First-principles data

molybdenum triiodide (P63/mcm, No. 193); r²SCAN+U+rVV10; cell volume per atom 38 Å3/atom
Ag2O3 (Fdd2); r²SCAN+rVV10; theoretical density 7.16 g/cm3; energy relative to the most stable decomposition products 76 meV per atom; E_coh per atom 3.07 eV atom⁻¹; vs experiment: density 7.084 g/cm³
La2MnTiO6 (P21/c, No. 14); DFT (r2SCAN); theoretical density 6.24 g/cm3; energy relative to the most stable decomposition products -19 meV per atom; E_coh per atom 6.62 eV atom⁻¹
RbTlPbTe3 (Cmcm, No. 63); r²SCAN+rVV10; shear modulus 10.9 GPa; elastic modulus 27.2 GPa
cubic perovskite SrFeO3 (Pm-3m); r²SCAN+U; maximum magnetic moment on an individual atom 3.50 Bohr magnetons; saturation magnetic polarisation Js 0.82 T; magnitude of the spin polarisation of the Fermi-level density of states 97 %; energy advantage of parallel spin alignment over the best alternative arrangement 28 meV per magnetic atom; vs experiment: ordered moment 2.7 μB (cubic perovskite, for Fe, spiral order, near-stoichiometric oxygen), saturation moment per atom 0.7 μB (in a saturating field, 4 K, pulsed-field magnetization along [111])
Al(OH)F2 (I41/amd, No. 141); DFT (r2SCAN); B0 81 GPa
AgPO3 (I4122); DFT (PBE); cell volume per atom 32 Å3/atom; vs experiment: AgPO3 (P21/c): volume 13.24 Å³/atom (293 K, diffraction)
Ba2SbBSe5 (C2/m, No. 12); r²SCAN+rVV10; formation energy from the elements -1.2 eV atom⁻¹
ThGeS3 (Pnma); r²SCAN+rVV10; theoretical density 5.04 g/cm3; energy relative to the most stable decomposition products 176 meV per atom; E_coh per atom 5.27 eV atom⁻¹
CsLuHf2O6 (P-1); hybrid DFT (HSE06); calculated Eg^dir 6.38 eV
copper(II) sulfide (Pmmn, No. 59); DFT (PBE); formation energy from the elements 0.0 eV atom⁻¹; vs experiment: CuS (hexagonal, P63/mmc): formation enthalpy -53 kJ/mol
Tl3SbSe3 (R3m, No. 160); hybrid DFT (HSE06); calculated Eg^dir 0.97 eV
MgMn19O20 (I-4); r²SCAN+U; total magnetic moment per atom 0.1 μB per atom
K4Te2(CO3) (P-6m2, No. 187); evGW0; calculated energy gap 3.7 eV
RbCoO2 (Pna21, No. 33); hybrid DFT (HSE06); total magnetic moment per atom 0.0 μB per atom
Ra3PtSn (Pnma); DFT (r2SCAN); calculated energy gap 0.0 eV